{"formula": "hexagonal NbTe (niobium monotelluride)", "sg": "P-6m2, hexagonal", "xc": "HSE", "average volume per atom [Å³ per atom]": 21.1}
{"formula": "orthorhombic ordered Mg0.5Hg0.5S0.25Se0.25Te0.5", "sg": "Cmm2, orthorhombic", "xc": "GGA-PBEsol", "hole effective mass (harmonic mean over directions) [m_0]": 0.163, "Hill-averaged shear modulus G_H [GPa]": 13.37, "Hill Young's modulus E_H [GPa]": 36.40, "Poisson's ratio (Voigt–Reuss–Hill average)": 0.362, "polycrystalline longitudinal sound velocity [km s⁻¹]": 3.277}
{"formula": "hexagonal CsSrCO3F", "sg": "P-6m2, hexagonal", "case": "(11-20) in-plane biaxial strain of +0.75%", "xc": "r²SCAN+D3(BJ)-ATM", "remark": "without LO-TO splitting", "top zone-centre optical mode [1/cm]": 1450}
{"formula": "AgCuSc2Se4", "sg": "I-42m", "xc": "HSE", "formation energy [eV atom⁻¹]": -1.18}
{"formula": "trigonal Sn2GeSe3", "sg": "P3m1, trigonal", "case": "(11-20) in-plane biaxial strain of +1.6%", "xc": "DFT-LDA", "strain energy per atom [meV atom⁻¹]": 3.749, "⟨σ_∥⟩ (tension positive) [GPa]": 1.447}
{"formula": "monoclinic ordered Cs0.5K0.5AgO2", "sg": "C2, monoclinic", "xc": "r²SCAN", "remark": "doubtful", "hole effective mass (harmonic mean over directions) [m_0]": 3.486}
{"formula": "cubic ordered Mg0.5Zn0.5Ga2O4", "sg": "F-43m, cubic", "xc": "GGA-PBEsol", "bulk modulus B [GPa]": 181}
{"formula": "Zn2ZrO4", "sg": "Imma", "xc": "HSE12s+SOC", "calculated min. direct gap [eV]": 4.736}
{"formula": "tetragonal ordered LaW2Si0.5Ge1.5C", "sg": "I4mm, tetragonal", "xc": "rev-vdW-DF2", "electronic DOS in a window of about ±0.4 eV centered on the Fermi energy [states/eV per atom]": 0.452}
{"formula": "tetragonal Ag2HgSnS4", "sg": "I-42m, tetragonal", "case": "[001] axis strained uniaxially by +1%", "xc": "r²SCAN", "average volume per atom [Å³ per atom]": 24.8}
{"formula": "orthorhombic ZrTiSi", "sg": "Ima2, orthorhombic", "xc": "rSCAN", "formation energy [eV atom⁻¹]": -0.73}
{"formula": "rhombohedral HgSiF6 (mercuric silicofluoride)", "sg": "R-3, rhombohedral", "xc": "GGA-PBEsol", "mass per unit volume [g cm⁻³]": 5.549, "⟨d_NN⟩ [angstrom]": 1.779, "lattice constant a [angstrom]": 5.082, "c lattice constant [angstrom]": 13.76, "average distance from the Si site to its 6 nearest neighbors [angstrom]": 1.703}
{"formula": "tetragonal LaAg2Si2", "sg": "I4/mmm, tetragonal", "xc": "r²SCAN", "electronic DOS in a window of about ±0.2 eV centered on the Fermi energy [states/eV per atom]": 0.247, "unscreened plasma energy averaged over polarisation directions [eV]": 4.284, "ab-plane unscreened plasma frequency [eV]": 4.356, "Drude plasma frequency for light polarized along c [eV]": 4.135, "direction-averaged resistivity scaling figure of merit (ρ_0λ) [10⁻¹⁶ Ω m²]": 20.87, "resistivity–mean free path product in the basal plane [10⁻¹⁶ Ω m²]": 21.62}
{"formula": "MgHfO3", "sg": "C2/m", "xc": "WC", "remark": "doubtful", "hole effective mass (harmonic mean over directions) [m_0]": 2.160}
{"formula": "hexagonal YC2 (yttrium dicarbide)", "sg": "P6/mmm, hexagonal", "case": "at the lattice parameters of YB2", "xc": "r²SCAN", "electronic DOS in a window of about ±0.2 eV centered on the Fermi energy [states/eV per atom]": 0.410, "Fermi-surface average of v_F [10⁵ m/s]": 7.254}
{"formula": "wurtz-stannite Cu2CdSiS4", "xc": "r²SCAN", "remark": "without LO-TO splitting", "top zone-centre optical mode [1/cm]": 518}
{"formula": "Ba2SrCaTe4", "sg": "P2/m", "xc": "r²SCAN", "average volume per atom [Å³ per atom]": 39.4}
{"formula": "hexagonal NaAuF2", "sg": "P6_3/mmc, hexagonal", "xc": "TASK", "hole effective mass (harmonic mean over directions) [m_0]": 1.523, "median energy of optical transitions [eV]": 5.798}
{"formula": "tetragonal Rb2ZrCl4Br2", "sg": "I4/m, tetragonal", "xc": "GGA-PBEsol", "remark": "doubtful", "hole effective mass (harmonic mean over directions) [m_0]": 1.998}
{"formula": "PdCu2", "sg": "C2/m", "xc": "SOGGA", "average volume per atom [Å³ per atom]": 12.4}
{"formula": "Na2HgSiSSe3", "sg": "Cm", "xc": "HSE", "electron effective mass m* [m_0]": 0.20}
{"formula": "tetragonal CuSO4 (cupric sulfate)", "sg": "I-4, tetragonal", "xc": "r²SCAN+D4", "formation energy [eV atom⁻¹]": -1.24, "experiment": "CuSO4 (chalcocyanite, Pnma): formation enthalpy -184.36 kcal/mol"}
{"formula": "trigonal K3ScNb2O8", "sg": "P-3m1, trigonal", "xc": "HSE", "calculated energy band gap [eV]": 5.59}
{"formula": "tetragonal LaRhSn3", "sg": "I4mm, tetragonal", "xc": "r²SCAN", "formation energy [eV atom⁻¹]": -0.70}
{"formula": "trigonal Rb2LiIrBr6", "sg": "P-3m1, trigonal", "xc": "r²SCAN+SOC", "formation energy [eV atom⁻¹]": -1.45}
{"formula": "33R-carborundum", "case": "(11-20) in-plane biaxial strain of +1%", "xc": "PET-OMat-S (machine-learned potential)", "strain energy per atom [meV atom⁻¹]": 3.353, "⟨σ_∥⟩ (tension positive) [GPa]": 5.098}
{"formula": "tetragonal ordered Ba0.8Ca0.2Se", "sg": "I4/mmm, tetragonal", "xc": "PET-OMat-S+D3(BJ) (machine-learned potential)", "formation energy [eV atom⁻¹]": -2.03}
{"formula": "tetragonal LiAgGa2Te4", "sg": "I-4, tetragonal", "case": "[110] axis strained uniaxially by +3.6%", "xc": "GGA-PBEsol", "strain energy per atom [meV atom⁻¹]": 4.504, "applied uniaxial stress (σ > 0 for tension) [GPa]": 1.339}
{"formula": "tetragonal LaFeGe3", "sg": "I4mm, tetragonal", "case": "(001) in-plane biaxial strain of -2.25%", "xc": "optB88-vdW", "average volume per atom [Å³ per atom]": 18.8, "experiment": "unstrained LaFeGe3 (I4mm): volume 19.01 Å³/atom (295 K, diffraction)"}
{"formula": "triclinic NaICl", "sg": "P1, triclinic", "xc": "HSE", "bulk modulus B [GPa]": 11}
{"formula": "trigonal ZrVI6", "sg": "P-31m, trigonal", "case": "under 4 GPa", "xc": "rVV10", "remark": "not the ground state", "max. atomic spin moment m_s [μ_B]": 2.216}
{"formula": "tetragonal CdCo3O4", "sg": "P-4m2, tetragonal", "xc": "HSE", "remark": "not the ground state", "softest optical mode frequency at q = 0 (negative if unstable) [1/cm]": 73.73}